anapaite (Ca₂Fe(PO₄)₂·4H₂O) / r²SCAN+U (remark: without LO-TO splitting) / highest Γ-point phonon frequency: 3304 cm⁻¹
SiSe2 (space group I-42d) / r²SCAN+rVV10 (remark: without LO-TO splitting) / highest Γ-point phonon frequency: 450 cm⁻¹ [observed: SiSe2 (bulk chain structure of edge-sharing tetrahedra, Ibam): highest zone-centre phonon = 515 cm⁻¹ (Raman)]
MnAl2Se3S (space group P1) / r2SCAN (remark: without LO-TO splitting) / highest Γ-point phonon frequency: 414 cm⁻¹
triclinic C₁₂H₁₄N₄ (space group P1̄, #2) / r²SCAN+rVV10 (remark: without LO-TO splitting) / highest Γ-point phonon frequency: 3221 cm⁻¹
monoclinic CaCo₂La₃O₈ (space group Cm, #8) / r²SCAN+U (remark: without LO-TO splitting) / highest Γ-point phonon frequency: 665 cm⁻¹
rhombohedral AgF₆P (space group R3̄, #148) / r2SCAN (remark: without LO-TO splitting) / highest Γ-point phonon frequency: 800 cm⁻¹
monoclinic CaMg₄S₅ (space group C2/m, #12) / r2SCAN (remark: without LO-TO splitting) / highest Γ-point phonon frequency: 326 cm⁻¹
monoclinic MnRh₂Se₂Te₂ (space group C2/m, #12) / r2SCAN (remark: without LO-TO splitting) / highest Γ-point phonon frequency: 205 cm⁻¹
rhombohedral InMg₂NbO₆ (space group R3, #146) / r2SCAN (remark: without LO-TO splitting) / highest Γ-point phonon frequency: 752 cm⁻¹
Sr3GaN3 (space group P63/m) / r2SCAN (remark: without LO-TO splitting) / highest Γ-point phonon frequency: 593 cm⁻¹
Ba2Ti4O9F2 (space group C2/m) / r2SCAN (remark: without LO-TO splitting) / highest Γ-point phonon frequency: 865 cm⁻¹
tetragonal Br₂CsLi (space group P4/nmm, #129) / r²SCAN+rVV10 (remark: without LO-TO splitting) / highest Γ-point phonon frequency: 358 cm⁻¹